{"compound": "SrCaHf2O6", "space_group": "P4/mmm", "method": "SevenNet-l3i5 (machine-learned potential)", "remark": "without LO-TO splitting", "top zone-centre optical mode [1/cm]": 827}
{"compound": "SrSc2NbO6", "space_group": "R32", "method": "MACE-MPA-0 (machine-learned potential)", "remark": "without LO-TO splitting", "top zone-centre optical mode [1/cm]": 723}
{"compound": "LaAgOS", "space_group": "P3m1", "system": "(0001)-plane biaxial strain: +1.6%", "method": "PBE", "remark": "without LO-TO splitting", "top zone-centre optical mode [1/cm]": 255}
{"compound": "TaCr2", "space_group": "P63/mmc", "system": "external pressure of 20 GPa", "method": "PBEsol", "remark": "without LO-TO splitting", "top zone-centre optical mode [1/cm]": 447}
{"compound": "wurtzite InAs", "space_group": "P63mc", "system": "+2.4% biaxial strain in the (11-20) plane", "method": "PBEsol", "remark": "without LO-TO splitting", "top zone-centre optical mode [1/cm]": 205, "lab value": "InAs (P63mc): highest zone-centre phonon 217.2 cm⁻¹ (nanostructure, 78 K, Raman scattering)"}
{"compound": "rutile (TiO2)", "system": "uniaxial strain ε = +2.4% along [001]", "method": "PBE", "remark": "without LO-TO splitting", "top zone-centre optical mode [1/cm]": 766, "lab value": "unstrained TiO2 (rutile, P42/mnm): highest zone-centre phonon 24.78 THz, or 826.6 cm⁻¹ (B2g mode, Raman scattering)"}
{"compound": "TaNbV2O10", "space_group": "Pm", "system": "-1.2% biaxial strain in the (100) plane", "method": "r2SCAN", "remark": "without LO-TO splitting", "top zone-centre optical mode [1/cm]": 1019}
{"compound": "B2NP", "space_group": "Cmm2", "method": "GFN1-xTB (tight binding)", "remark": "without LO-TO splitting", "top zone-centre optical mode [1/cm]": 1183}
{"compound": "MgZnO2", "space_group": "R-3m", "system": "+2.4% equibiaxial strain in (0001), other strain components zero", "method": "MACE-MPA-0 (machine-learned potential)", "remark": "without LO-TO splitting", "top zone-centre optical mode [1/cm]": 483}
{"compound": "Cu2Cl3", "space_group": "R-3c", "method": "SevenNet-l3i5 (machine-learned potential)", "remark": "without LO-TO splitting", "top zone-centre optical mode [1/cm]": 229}
{"compound": "RuO2", "space_group": "P42/mnm", "method": "MACE-MPA-0 (machine-learned potential)", "remark": "without LO-TO splitting", "top zone-centre optical mode [1/cm]": 571, "lab value": "highest zone-centre phonon 716 cm⁻¹ (rutile, single crystal, B2g, highest of Raman-active modes only, Raman scattering)"}
{"compound": "defect chalcopyrite CdIn2Te4", "system": "uniaxial strain ε = +1.6% along [001]", "method": "PBEsol", "remark": "without LO-TO splitting", "top zone-centre optical mode [1/cm]": 174, "lab value": "unstrained CdIn2Te4 (I-42m): highest zone-centre phonon 169 cm⁻¹ (infrared reflectivity)"}